Cu(NO3)2 (Pmn21): calculated and measured properties

Volume
- measured: 12.92 Å³/atom (diffraction)
- calculated, r2SCAN+U+rVV10: 12.37 Å³/atom
- calculated, r²SCAN: 13.12 Å³/atom
- calculated, r2SCAN+U: 13.07 Å³/atom